{"compound": "orthorhombic Ni₇Pt₅Fe₄", "space_group": "Cmm2", "method": "DFT (PBEsol)", "net magnetic moment [μB per atom]": 1.20}
{"compound": "orthorhombic MnNa₂Cl₄ (010) surface", "space_group": "Pbam", "system": "d_slab = 18.1 Å", "method": "PBE+U", "net magnetic moment [μB per atom]": 0.71}
{"compound": "CoFe", "space_group": "Cmmm", "system": "(100) surface, 8.3 Å film", "method": "WC", "net magnetic moment [μB per atom]": 2.20}
{"compound": "orthorhombic FeNaF₃ (110) surface", "space_group": "Cmcm", "system": "d_slab = 9.0 Å", "method": "DFT (PBE)", "net magnetic moment [μB per atom]": 0.80}
{"compound": "Mn2As", "space_group": "P4/nmm", "system": "(100) surface, 8.9 Å film", "method": "DFT (PBEsol)", "net magnetic moment [μB per atom]": 1.70}
{"compound": "hcp Ni", "space_group": "P63/mmc", "system": "(0001) surface, 4.0 Å film", "method": "DFT (PBEsol)", "net magnetic moment [μB per atom]": 0.69}
{"compound": "tetragonal Al₅Ni₄Co (110) surface", "space_group": "P4/m", "system": "d_slab = 13.7 Å", "method": "DFT (PBE)", "net magnetic moment [μB per atom]": 0.02}
{"compound": "CoNiSi2", "space_group": "Pmm2", "system": "(110) surface, 6.6 Å film", "method": "DFT (PBE)", "net magnetic moment [μB per atom]": 0.01}
{"compound": "TiAl", "system": "(110) film, about 8 Å thick ({100} on the underlying cubic axes), with Ga for the outermost Al", "method": "r2SCAN meta-GGA", "net magnetic moment [μB per atom]": 0.40}
{"compound": "trigonal CuCo₂Ta (112̄0) surface", "space_group": "P3m1", "system": "d_slab = 4.0 Å", "method": "DFT (PBEsol)", "net magnetic moment [μB per atom]": 0.78}
{"compound": "L10 FeNi", "space_group": "P4/mmm", "system": "(110) surface, 5.2 Å film", "method": "DFT (PBEsol)", "net magnetic moment [μB per atom]": 1.77}
{"compound": "trigonal PdMnTe₂ (101̄0) surface", "space_group": "P3̄m1", "system": "d_slab = 10.7 Å", "method": "DFT (PBEsol)", "net magnetic moment [μB per atom]": 0.90}
{"compound": "alpha-MnAs", "space_group": "P63/mmc", "method": "DFT (PBEsol)", "net magnetic moment [μB per atom]": 1.39, "lab value": "saturation moment per atom = 1.7 μB (NiAs type)"}
{"compound": "monoclinic Ni₈PdPtFe₂", "space_group": "Pm", "method": "DFT (PBE)", "net magnetic moment [μB per atom]": 0.95}
{"compound": "monoclinic VHfS₄", "space_group": "C2/m", "method": "PBE+D3(BJ)", "net magnetic moment [μB per atom]": 0.17}
{"compound": "trigonal NiCoFe", "space_group": "P3m1", "method": "DFT (PBE)", "net magnetic moment [μB per atom]": 1.56, "lab value": "Fe0.333Co0.333Ni0.333 (alloy, Fm-3m): saturation moment per atom = 1.702 μB (5 K, SQUID magnetometry)"}
{"compound": "orthorhombic Ni₂MnScP₂ (010) surface", "space_group": "Pmc2₁", "system": "d_slab = 6.9 Å", "method": "DFT (PBEsol)", "net magnetic moment [μB per atom]": 0.45}
{"compound": "VFePd3Ni3", "space_group": "P-4m2", "method": "rSCAN", "net magnetic moment [μB per atom]": 0.81}
{"compound": "MnFeSe2", "space_group": "P-4m2", "method": "DFT (PBE)", "net magnetic moment [μB per atom]": 0.87}
{"compound": "orthorhombic AlVLi₂O₄ (100) surface", "space_group": "Pmmn", "system": "d_slab = 6.1 Å", "method": "DFT (PBEsol)", "net magnetic moment [μB per atom]": 0.25}
{"compound": "tetragonal CeB₂C₂", "space_group": "P4/mbm", "method": "LAK", "net magnetic moment [μB per atom]": 0.21}
{"compound": "trigonal MnCdTe₂ (112̄0) surface", "space_group": "P3̄m1", "system": "d_slab = 4.1 Å", "method": "revPBE", "net magnetic moment [μB per atom]": 1.25}
{"compound": "rutile VO2", "space_group": "P42/mnm", "system": "(100) surface, 11.3 Å film", "method": "DFT (PBE)", "net magnetic moment [μB per atom]": 0.33}
{"compound": "hexagonal Fe₃Ge₂", "space_group": "P6̄m2", "method": "r2SCAN meta-GGA", "net magnetic moment [μB per atom]": 1.31, "lab value": "Fe1.5Ge (alloy, Ni2In type, P63/mmc): saturation moment per atom = 0.84 μB"}